Computed values

DFT (PBEsol) predicts that GeBiSbS4 (space group I-4m2) has a mass density of 5.474 g cm⁻³, a ⟨dNN⟩ of 2.702 angstrom, a cell length a of 5.478 angstrom, a unit cell dimension c of 10.75 angstrom and a first-shell ⟨d⟩ at the S site of 2.732 angstrom. PET-MAD-S 1.6 (machine-learned potential) gives Ga3P2As (space group Imm2) a volume per atom of 21 Å3/atom. r²SCAN+D3(BJ) predicts that wurtzite InN (space group P63mc) (+0.75% shear strain between [11-20] and [0001]) (remark: without LO-TO splitting) has a maximum zone-center phonon frequency (no LO-TO splitting) of 581 1/cm. When InN (F-43m) is measured, the highest zone-centre phonon is 457 cm⁻¹ (film, Raman scattering). DFT-LDA predicts that ordered Ba0.5Sr0.5ZrO3 (space group P4/mmm) (+6.75% [100]/[001] shear strain) has a theoretical band gap Eg of 2.9 eV. DFT (PBEsol) gives PbSb2O6-type SrSb2O6 a formation energy of -2.0 eV per atom. DFT (PBEsol) gives ZrNb4C2N3 (space group R3m) a cell length a of 3.143 angstrom, a unit cell dimension c of 38.56 angstrom, a mass density of 7.989 g cm⁻³, a ⟨dNN⟩ of 2.202 angstrom, a shortest Nb nearest-neighbour distance of 2.179 angstrom and a longest Nb–X distance (X = first-shell neighbor) of 2.253 angstrom. DFT (PBE) gives BaSr2Nb3O9 (space group P4/mmm) (biaxial ε∥ = +0.8%, (110) plane) a volume per atom of 14 Å3/atom. SCAN predicts that B2 HfCo (space group Pm-3m) (on the lattice of HfRu) has a magnetic moment of 0.5 μ_B/atom. DFT (PBE) predicts that CoSe (space group P6_3/mmc) (remark: doubtful) has a mean Fermi velocity ⟨vF⟩ of 3.221 10⁵ m/s. SCAN predicts that ordered SnS1.5Se0.5 (space group Pm) has a theoretical band gap Eg of 1.2 eV. r2SCAN meta-GGA predicts that PdNiSi2 (space group Pmn21) has a N(E) within ~0.2 eV of EF of 0.286 states/eV per atom. PET-MAD-S 1.6 (machine-learned potential) predicts that GaAlNAs (space group Pmm2) (+3.6% [001]/[100] shear strain) has a strain-induced change in total energy of 5.148 meV atom⁻¹ and a tangential stress of 2.837 GPa.